* quadruple perovskite Cu<sub>3</sub>Fe<sub>4</sub>O<sub>12</sub>Sr (space group #204): r2SCAN+U ρ 5.72 g cm⁻³, formation energy with respect to competing phases 38 meV per atom, DOS(E<sub>F</sub>) 0.22 per eV per atom
* BaMgPb (space group #129): r2SCAN ρ 5.97 g cm⁻³, formation energy with respect to competing phases -87 meV per atom, cohesive energy of the solid 2.83 eV atom⁻¹, DOS(E<sub>F</sub>) 0.08 per eV per atom
* Ge<sub>2</sub>O<sub>6</sub>Si (space group #136): r2SCAN ρ 5.66 g cm⁻³, formation energy with respect to competing phases 62 meV per atom, cohesive energy of the solid 5.43 eV atom⁻¹
* CrH2 (space group Pnma): r2SCAN ρ 4.36 g cm⁻³, formation energy with respect to competing phases 62 meV per atom, cohesive energy of the solid 2.66 eV atom⁻¹, DOS(E<sub>F</sub>) 0.15 per eV per atom
* CsF<sub>4</sub>Rh (space group #140): r2SCAN ρ 5.23 g cm⁻³, cohesive energy of the solid 3.87 eV atom⁻¹
* Ba<sub>2</sub>O<sub>4</sub>V (space group #14): r2SCAN+U ΔE<sub>f</sub> -2.96 eV atom⁻¹
* AuK<sub>2</sub>Rb<sub>2</sub>Sb (space group #187): r2SCAN+rVV10 volume per atom 37.5 A^3/atom
* Na<sub>2</sub>O<sub>12</sub>Sr<sub>2</sub>W<sub>3</sub> (space group #155): HSE06 ΔE<sub>f</sub> -2.40 eV atom⁻¹
* Br<sub>6</sub>Cu<sub>2</sub>Y (space group #12): r2SCAN+rVV10 (remark: the magnetic order is undecided) largest atomic magnetic moment 0.31 μB, magnetization 0.05 T, Fermi-level spin polarization magnitude 100 %, energy of the lowest non-ferromagnetic order relative to the ferromagnetic state 0.0 meV per magnetic atom
* AlAsSi<sub>2</sub> (space group #122): r2SCAN+rVV10 ρ 2.97 g cm⁻³, cohesive energy of the solid 4.04 eV atom⁻¹
* Al<sub>5</sub>Ba<sub>4</sub>ITe<sub>11</sub> (space group #82): HSEsol calculated direct gap E<sub>g</sub>^dir 2.68 eV, calculated energy gap including spin-orbit interaction 2.27 eV, ρ 5.01 g cm⁻³, formation energy with respect to competing phases 58 meV per atom
* Hf<sub>3</sub>IrOs<sub>2</sub> (space group #164): r2SCAN volume per atom 17.2 A^3/atom
* As<sub>2</sub>CaIr<sub>2</sub> (space group #129): r2SCAN+rVV10 volume per atom 17.8 A^3/atom
* Au<sub>2</sub>CsN (space group #227): r2SCAN+rVV10 ΔE<sub>f</sub> -0.03 eV atom⁻¹
* K<sub>2</sub>S<sub>2</sub>Zn (space group #72): HSEsol calculated direct gap E<sub>g</sub>^dir 3.78 eV, ρ 2.70 g cm⁻³, formation energy with respect to competing phases -46 meV per atom; vs observed: band gap = 3.9 eV (powder, diffuse reflectance)
* CdF<sub>6</sub>MoNa (space group #149): r2SCAN net spin moment 0.00 μB per atom
* AlEu<sub>2</sub>O<sub>6</sub>V (space group #225): r2SCAN ρ 7.32 g cm⁻³, cohesive energy of the solid 6.17 eV atom⁻¹, DOS(E<sub>F</sub>) 0.97 per eV per atom
* AuLaSb (space group #194): r2SCAN+rVV10 shear modulus of elasticity 39 GPa, Young's modulus (Y) 99 GPa
* CsKO (space group #166): rev-vdW-DF2 volume per atom 28.0 A^3/atom
* CaAg3PS (space group F-43m): r2SCAN+rVV10 ΔE<sub>f</sub> -0.56 eV atom⁻¹
* Rb2Pt3Te4 (space group R-3m): HSE06 calculated direct gap E<sub>g</sub>^dir 1.77 eV
* Cu<sub>4</sub>NaP<sub>2</sub>Rb (space group #160): HSE06 ΔE<sub>f</sub> -0.26 eV atom⁻¹
* B<sub>8</sub>Os<sub>9</sub>Zn<sub>2</sub> (space group #160): PBE ΔE<sub>f</sub> -0.17 eV atom⁻¹
* Ba11Ta4V4O31 (space group R-3m): HSE06 calculated direct gap E<sub>g</sub>^dir 4.62 eV